DFT results

HfMo5 (Cmmm, no. 65), on the lattice of VMo5 | WC | computed energy band gap 0.0 eV
CClN (Pmmn, no. 59), on the lattice of CBrN | HSE06+D3 | computed energy band gap 7.4 eV
trizinc diarsenide (P-3m1, no. 164) | LDA | computed energy band gap 0.0 eV; vs expt.: Zn3As2 (phase not stated): band gap 0.9 eV
CdZn3Se3Te (Imm2, no. 44) | GW (G0W0 from r²SCAN) | computed energy band gap 1.6 eV
In2AlPAs2 (Pm, no. 6), +1% uniaxial strain along [001] | HSE06 | computed energy band gap 1.0 eV
Pb5Sn2S7 (Immm, no. 71) | HSE06 | computed energy band gap 0.4 eV
WSSe, sheet | r2SCAN | computed energy band gap 1.8 eV
ordered Sn1.5Si1.5Pb2 (Imm2, no. 44) | HSE06 | computed energy band gap 0.0 eV
Hf3Ta4TiSi4 (Amm2, no. 38) | HSE06 | computed energy band gap 0.0 eV
Fe3Ni2 (P4/mmm), -0.8% uniaxial strain along [100] | r2SCAN | computed energy band gap 0.0 eV
Sc4SiGeO10 (I-4m2, no. 119), +3% shear strain between [110] and [001] | r2SCAN | computed energy band gap 3.3 eV
UPd5Al2 (I4/mmm) | PBEsol | computed energy band gap 0.0 eV
orthorhombic tungsten diphosphide, +6.75% shear strain between [001] and [100] | HSE06 | computed energy band gap 0.0 eV; vs expt.: unstrained WP2 (Cmc21): band gap 0 eV (a metal, no gap)
ScSb3Se4Te2 (Cm), -3% uniaxial strain along [010] | revPBE0 | computed energy band gap 1.5 eV
Pb3SeTe2 (P-3m1, no. 164) | r2SCAN | computed energy band gap 0.9 eV
GaAlNBi (Pmn21, no. 31), +2.4% biaxial strain in the (010) plane | v2-sregTM | computed energy band gap 0.0 eV
LiCu3 (Pm-3m, no. 221) | HSE06 | computed energy band gap 0.0 eV
HCdOF (Pmn21, no. 31) | GW (G0W0 from r²SCAN) | computed energy band gap 4.3 eV
CdZnGe2As4 (I-4, no. 82), +0.8% uniaxial strain along [001] | HSE06 | computed energy band gap 0.7 eV
Y2FeCoGe4 (C2, no. 5), +2.25% biaxial strain in the (001) plane | HISS | computed energy band gap 0.0 eV
RaAg2SiS4 (I222), +1.2% shear strain between [010] and [001] | r2SCAN | computed energy band gap 1.4 eV
Ti3GeO (Pm-3m, no. 221) | r2SCAN | computed energy band gap 0.0 eV
NiRhF6 (R-3, no. 148), on the lattice of GeRhF6 | PBEsol | computed energy band gap 0.0 eV
CaLi4P2 (Cmmm, no. 65) | HSE06+D3(BJ) | computed energy band gap 0.0 eV